[DFT-r2SCAN] Nb5N6 (P63/mcm, hexagonal), +2% biaxial strain in the (11-20) plane: out-of-plane strain normal to (11-20) = -1.278 %
[DFT (LDA)] MoWV2Si8 (Cmm2, orthorhombic): electronic density of states near the Fermi level (within about 0.4 eV) = 0.315 states/eV per atom
[DFT-PBE] Rb2SnF6 (P-3m1): D_calc = 4.055 g cm⁻³, mean nearest-neighbour (NN) spacing = 2.232 Å, lattice parameter a = 6.193 Å, c-axis length = 4.976 Å, mean Sn-site bond distance (CN = 6) = 2.004 Å
[DFT-r2SCAN] IrVBa2O6 (Fm-3m, cubic): maximum local spin moment = 0.000 μ_B
[DFT-PBEsol] rock-salt AgBr (Fm-3m, cubic), +1% biaxial strain in the (111) plane (remark: without LO-TO splitting): highest-frequency Γ mode without LO–TO splitting = 87 1/cm; vs observed: unstrained AgBr (Fm-3m): highest zone-centre phonon = 79 cm⁻¹ (290 K, far-infrared reflection)
[DFT-r2SCAN] MgPbSeTe (R3m, rhombohedral): directional harmonic mean hole mass ⟨1/mh*⟩⁻¹ = 0.297 m0
[DFT-r2SCAN] TiWO4 (Cmmm, orthorhombic): electronic density of states near the Fermi level (within about 0.2 eV) = 0.615 states/eV per atom
[SevenNet-0+D3(BJ) (machine-learned potential)] α-CaF2, +1% biaxial strain in the (001) plane: total energy per atom referenced to zero strain = 1.333 meV atom⁻¹, direction-averaged in-plane stress σip (positive for tension) = 1.561 GPa
[SevenNet-l3i5+D3(BJ) (machine-learned potential)] KLiSbNbO6 (R3, rhombohedral): bulk elastic modulus = 124 GPa
[DFT-PBEsol] In3PBi2 (P3m1, trigonal) (remark: without LO-TO splitting): highest-frequency Γ mode without LO–TO splitting = 279 1/cm
[DFT-PBEsol] AlInCu2O4 (Imm2, orthorhombic), -1% biaxial strain in the (100) plane: directional harmonic mean hole mass ⟨1/mh*⟩⁻¹ = 3.066 m0, total energy per atom referenced to zero strain = 2.910 meV atom⁻¹, direction-averaged in-plane stress σip (positive for tension) = -3.768 GPa
[DFT-PBE] GeSnO3 (Amm2, orthorhombic): lowest optical phonon frequency at Γ (imaginary shown as negative) = -218.6 1/cm
[SevenNet-0 (machine-learned potential)] NbSrSbS6 (P312, trigonal): heat of formation = -0.81 eV/atom
[DFT-PBEsol] ordered Zr0.5Hf0.5O2 (P21/c, monoclinic), -1.5% uniaxial strain along [001]: cell volume per atom = 12.5 Å³/atom
[DFT-PBEsol] Ti2ZrHfGe4Si4 (C2, monoclinic), +2.4% uniaxial strain along [100]: theoretical E_gap = 0.00 eV
[DFT (LDA)] Zn2PH (P-6m2): electronic density of states near the Fermi level (within about 0.2 eV) = 0.085 states/eV per atom
[DFT-PBEsol] Ni2FeMn (Pmmm, orthorhombic), +2.4% shear strain between [010] and [001] (remark: not the ground state): electronic density of states near the Fermi level (within about 0.2 eV) = 1.256 states/eV per atom, average band velocity magnitude at EF = 2.231 10⁵ m/s, spin polarization ratio near the Fermi energy = 38.79 %, maximum local spin moment = 2.278 μ_B, total energy per atom referenced to zero strain = 2.852 meV atom⁻¹, shearing stress = 3.582 GPa
[revPBE] Ru2BaP2 (I4/mmm, tetragonal): cell volume per atom = 20.5 Å³/atom
[DFT-PBE] CoNiGe4 (P4/nmm): cell volume per atom = 15.5 Å³/atom
[HSE06@PBE] ZrPbO3 (Amm2, orthorhombic), -1% biaxial strain in the (001) plane: theoretical min. direct gap = 3.984 eV
[DFT-r2SCAN] PtLiSi (F-43m): electronic density of states near the Fermi level (within about 0.2 eV) = 0.420 states/eV per atom, average band velocity magnitude at EF = 8.712 10⁵ m/s
[DFT-r2SCAN] MoNbRu2 (I4/mmm), +1.8% shear strain between [001] and [110]: electronic density of states near the Fermi level (within about 0.2 eV) = 1.164 states/eV per atom, average band velocity magnitude at EF = 4.490 10⁵ m/s, total energy per atom referenced to zero strain = 1.570 meV atom⁻¹, shearing stress = 1.837 GPa
[DFT-PBEsol] ordered ZnS0.4Te0.6 (R3m, rhombohedral), -0.75% uniaxial strain along [1-100]: average transverse strain = 0.214 %
[DFT-PBE] CrSi2 (P6422), -1.5% biaxial strain in the (0001) plane: out-of-plane strain normal to (0001) = 0.808 %